Benchmark for delta-Pd2Al3

Lattice constant a: experiment: 4.216 Å (hexagonal, X-ray diffraction); 4.21 Å | calculated: DFT (PBE) 4.241 Å; DFT (PBEsol) 4.2 Å; r2SCAN meta-GGA 4.211 Å
Lattice constant c: experiment: 5.167 Å; 5.166 Å (hexagonal, X-ray diffraction); 5.161 Å (D5_13); 5.15 Å (Ni2Al3 type (D5_13), hexagonal, X-ray diffraction) | calculated: r2SCAN meta-GGA 5.167 Å; DFT (PBEsol) 5.164 Å; DFT (PBE) 5.2 Å
Density: experiment: 6.132 g/cm³ (X-ray) | calculated: vdW-DF-cx 6.14 g/cm³; r2SCAN+rVV10 6.18 g/cm³; DFT (PBE) 6.002 g/cm³; MS2 6.16 g/cm³; DFT (PBEsol) 6.183 g/cm³; rev-vdW-DF2 6.08 g/cm³; r2SCAN meta-GGA 6.139 g/cm³; optB86b-vdW 6.09 g/cm³